{"compound": "MnSi2", "space_group": "Fm-3m", "method": "r²SCAN", "formation energy [eV/atom]": -0.01}
{"compound": "Pb2ScBiO6", "space_group": "No. 225", "method": "TPSS", "formation energy [eV/atom]": -1.61}
{"compound": "InAl3NAs3", "space_group": "No. 25", "method": "BEEF-vdW", "formation energy [eV/atom]": -0.34}
{"compound": "InSnBi", "space_group": "P-43m", "method": "r²SCAN", "formation energy [eV/atom]": 0.18}
{"compound": "Nb2Mn3Rh", "space_group": "No. 194", "method": "GGA-PBEsol", "formation energy [eV/atom]": -0.27}
{"compound": "TiTaNiAl5", "space_group": "No. 3", "method": "HSE", "remark": "doubtful: it includes the strain energy of another functional's geometry", "formation energy [eV/atom]": -0.33}
{"compound": "InBiSb2S3Te3", "space_group": "No. 8", "system": "Cm order with 67% unlike pairs", "method": "rev-vdW-DF2", "formation energy [eV/atom]": -0.28}
{"compound": "Mg4Zr4CuPd7", "space_group": "No. 8", "method": "r²SCAN", "formation energy [eV/atom]": -0.60}
{"compound": "MoCo3", "space_group": "No. 139", "method": "r²SCAN", "remark": "doubtful: it includes the strain energy of another functional's geometry", "formation energy [eV/atom]": 0.15, "measured": "MoCo3 (P63/mmc): formation enthalpy -21.2 kJ/mol (298 K, solid-electrolyte emf data)"}
{"compound": "C4F6", "space_group": "No. 166", "method": "LDA", "remark": "doubtful: it includes the strain energy of another functional's geometry", "formation energy [eV/atom]": -1.15}
{"compound": "Sc3HfAg4", "space_group": "I4/mmm", "system": "I4/mmm order with 42% unlike pairs", "method": "PET-OMat-S (machine-learned potential)", "formation energy [eV/atom]": -0.18}
{"compound": "Sc5Ga3N8", "space_group": "Cmm2", "method": "HSE", "formation energy [eV/atom]": -1.32}
{"compound": "Ba3Cu6SiGe2", "space_group": "No. 15", "method": "r²SCAN", "formation energy [eV/atom]": -0.29}
{"compound": "BaAu2Pb2", "space_group": "No. 11", "method": "PET-OMat-S (machine-learned potential)", "formation energy [eV/atom]": -0.47}
{"compound": "Au5In", "space_group": "No. 10", "method": "r2SCAN+rVV10", "remark": "doubtful: it includes the strain energy of another functional's geometry", "formation energy [eV/atom]": -0.09}
{"compound": "HfZrTiSe6", "space_group": "No. 8", "method": "LDA", "remark": "doubtful: it includes the strain energy of another functional's geometry", "formation energy [eV/atom]": -1.31}
{"compound": "Nb3Cr2", "space_group": "No. 123", "method": "WC", "remark": "doubtful: it includes the strain energy of another functional's geometry", "formation energy [eV/atom]": 0.07}
{"compound": "Li2LaSbTe3S", "space_group": "Pm", "method": "r2SCAN+D3(BJ)+SOC", "formation energy [eV/atom]": -1.16}
{"compound": "ordered Hf3Zr0.5Ti0.5N", "space_group": "No. 123", "method": "HSE", "formation energy [eV/atom]": -0.71}
{"compound": "Cr4HfSe8", "space_group": "No. 164", "method": "r²SCAN", "remark": "doubtful: it includes the strain energy of another functional's geometry", "formation energy [eV/atom]": -0.90}
{"compound": "K2InSbI6", "space_group": "No. 146", "method": "PET-OMAD-S (machine-learned potential)", "formation energy [eV/atom]": -0.94}
{"compound": "ordered In0.5Al0.5P0.5Sb0.5", "space_group": "No. 17", "method": "optPBE-vdW", "formation energy [eV/atom]": -0.25}
{"compound": "MnGeTe3", "space_group": "No. 148", "system": "spins ferromagnetic", "method": "r2SCAN+rVV10", "remark": "doubtful: it includes the strain energy of another functional's geometry", "formation energy [eV/atom]": -0.24}
{"compound": "Ag2CdSiSe2Te2", "space_group": "No. 8", "method": "PET-OMat-S (machine-learned potential)", "formation energy [eV/atom]": -0.26}